{"compound": "Co5MnN2", "space_group": "Cmmm", "method": "DFT-r2SCAN", "atomic volume [Å^3/atom]": 10.1}
{"compound": "V2O5", "space_group": "C2/m", "experiment": "V2O5 (Pmmn): band gap = 2.2 eV", "method": "DFT-HSE06", "calculated E_gap [eV]": 3.19}
{"compound": "As2BaZn2", "space_group": "P-3m1", "method": "DFT-r2SCAN", "shear modulus μ [GPa]": 35, "modulus of elasticity [GPa]": 87}
{"compound": "Al3Li", "space_group": "P6_3/mmc", "method": "DFT-r2SCAN", "average surface energy of the equilibrium crystal shape [J m-2]": 0.78, "dominant facet family's share of the equilibrium crystal shape (ECS) area [%]": 38, "particle flatness (Wulff model)": 1, "elongation of the Wulff shape": 1.15, "Wulff shape sphericity Ψ": 0.94, "energy of formation for a particle 5 nanometres in size [eV/atom]": 0.041}
{"compound": "LiBaCu", "space_group": "P4/nmm", "method": "DFT-r2SCAN", "B_0 [GPa]": 18}
{"compound": "BeGa2O4", "space_group": "Fd-3m", "method": "DFT-r2SCAN", "theoretical density [g cm⁻³]": 5.62, "energy relative to competing phases [meV/atom]": 99, "atomization energy per atom [eV/atom]": 5.22}
{"compound": "B7Be3N7Te3", "space_group": "P1", "method": "DFT-r2SCAN", "theoretical density [g cm⁻³]": 3.49, "energy relative to competing phases [meV/atom]": 39, "atomization energy per atom [eV/atom]": 5.82}
{"compound": "Li4N2Zn", "space_group": "R-3m", "method": "DFT-HSE06", "calculated min. direct gap [eV]": 3.12}
{"compound": "In8MoSb16Sn3Zn4", "space_group": "P-4m2", "system": "(1 0 0) surface", "method": "r2SCAN+rVV10", "γ_surf [J m-2]": 0.60}
{"compound": "CoGeO5Rh", "space_group": "P2_1/c", "system": "spin-restricted", "method": "DFT-r2SCAN", "theoretical density [g cm⁻³]": 6.92, "atomization energy per atom [eV/atom]": 4.80}
{"compound": "LaO", "space_group": "P-3m1", "method": "r2SCAN+rVV10", "formation energy [eV/atom]": -3.06}
{"compound": "Ca2O7Ta2", "space_group": "P2_1", "system": "H_i center", "method": "r2SCAN, against HSE06's band edges", "donor ionization energy ΔE_D from the conduction band edge [eV]": 0.81, "acceptor ionization energy ΔE_A from the valence band edge [eV]": 4.10, "deepest defect energy level (above the VBM or below the CBM, whichever is closer) [eV]": 0.81, "formation energy of H_i⁺ at the VBM relative to H2 gas [eV]": -2.43}
{"compound": "Ba4ScZr2TaO12", "space_group": "I4/mmm", "method": "DFT-r2SCAN", "B_0 [GPa]": 161}
{"compound": "Rh", "space_group": "Fm-3m", "system": "(110) surface", "experiment": "work function = 4.8 eV ((110) face)", "method": "DFT-r2SCAN", "WF [eV]": 4.49}
{"compound": "ordered In0.8Al0.2N", "space_group": "I-4", "method": "DFT-r2SCAN", "B_0 [GPa]": 153}
{"compound": "GeScTe", "space_group": "P4/nmm", "method": "r2SCAN+rVV10, with faces that a learned potential relaxed and DFT didn't", "E_f (5 nm NP, from slabs relaxed by MLIP, not DFT) [eV/atom]": -0.780}
{"compound": "Ca6O8Si", "space_group": "Fm-3m", "method": "DFT-r2SCAN", "formation energy [eV/atom]": -3.11}
{"compound": "Ga6InSe10", "space_group": "R32", "method": "r2SCAN+rVV10", "formation energy [eV/atom]": -0.68}
{"compound": "Al6As16Be5Si5", "space_group": "P-4", "method": "DFT-HSE06", "net magnetic moment μ [μB per atom]": 0.00}
{"compound": "AsNiSc2", "space_group": "Cmcm", "method": "DFT-r2SCAN", "formation energy [eV/atom]": -0.92}
{"compound": "C2Hf3", "space_group": "Fddd", "system": "(0 0 1) surface", "method": "DFT-r2SCAN", "γ_surf [J m-2]": 2.77}
{"compound": "Mg2Pd5Si", "space_group": "Pbam", "method": "DFT-r2SCAN", "formation energy [eV/atom]": -0.72}
{"compound": "N2TaY", "space_group": "Pnma", "system": "(1 0 2) surface", "method": "DFT-r2SCAN", "γ_surf [J m-2]": 2.14}
{"compound": "As4Fe5", "space_group": "I4/m", "system": "transition: Curie", "method": "r2SCAN linear response, Monte Carlo", "Curie temperature from linear response [K]": 782}